## Ag2In2Sn (space group P4/mbm), (100) surface, 16.4 Å film
OFR2 results
electron work function: 4.08 eV

## AgCuAl2Te4(100) surface (space group I-42m, tetragonal), 9.1 Å thick
HSEsol results
electron affinity (EA): 4.21 eV

## Na5NpO6 (space group C2/m)
DSH results
computed maximum gap around the Fermi energy: 5.535 eV
computed highest occupied to lowest unoccupied eigenvalue gap: 5.535 eV

## paraelectric antimony sulfide iodide, Hg atom occupying a Sb lattice site, 1-in-8 replacement
BEEF-vdW results
computed maximum gap around the Fermi energy: 1.314 eV
computed highest occupied to lowest unoccupied eigenvalue gap: 0.000 eV
observed: undoped SbSI (paraelectric orthorhombic Pnma): band gap = 1.89 eV (single crystal, 300 K, optical absorption spectroscopy)

## Sr2Ti2Bi2OF2(100) surface (space group I4/mmm, tetragonal), 4.1 Å thick
DFT (LDA) results
electron affinity (EA): 3.27 eV

## In7GaSe6S2 (space group P1, triclinic), neutral interstitial Ga, 32-site supercell, all Δμ = 0 relative to the elemental phases
HSE06+D3(BJ) results
remark: doubtful: it includes the strain energy of another functional's geometry
E_form: 1.67 eV

## RbNbCl6 (space group R-3m)
DFT-HSE06 results
computed bandgap energy: 3.26 eV

## SnGe3C2 (space group P3m1, trigonal)
DFT-HSE06 results
DOS within ~0.2 eV of EF: 0.086 states/eV per atom

## Ti4Zr2C5 (space group C2/m), Na substituting for Zr, 1 in 6
r2SCAN+D3(BJ) results
DOS within ~0.4 eV of EF: 0.360 states/eV per atom

## Pd7SeTe8 (space group C2/m), middle pair
r2SCAN-L results
remark: doubtful: it includes the strain energy of another functional's geometry
binding energy Eb of the defect pair (negative for attraction): -0.323 eV

## Sn2BiSbTe5 (space group Cm), (010) surface, 6.2 Å film
DFT-PBEsol results
computed smallest valence-to-conduction band gap at the same k-point: 0.548 eV

## Mg2Cd2ZnTe5 (space group Cm, monoclinic), Se atom occupying a Te lattice site (site 1 of 5), 1-in-15 replacement
DSH results
computed maximum gap around the Fermi energy: 2.317 eV
computed highest occupied to lowest unoccupied eigenvalue gap: 2.317 eV

## TiNbNi2Zn2, (10-10) film, film thickness ~15 Å
DFT-r2SCAN results
electron work function: 4.85 eV

## AgInTe2 (space group Pna21), Pb substituting for In, 1 in 8
DFT-r2SCAN results
energy of substitution: 1.06 eV

## Cu2ZnBr4 (space group P-42m, tetragonal)
DFT-r2SCAN results
single-crystal elastic constant C33: 38.45 GPa
single-crystal elastic constant C44: 17.82 GPa
Poisson's ratio νH in the Hill approximation: 0.325
longitudinal wave velocity of the polycrystalline aggregate: 3.004 km s⁻¹
transverse wave speed cT in a polycrystalline solid: 1.528 km s⁻¹
θD from elastic constants: 173.6 K

## 1T-titanium diselenide, Cd atom occupying a Ti lattice site, 1-in-9 replacement
r2SCAN+D3(BJ) results
DOS within ~0.4 eV of EF: 0.292 states/eV per atom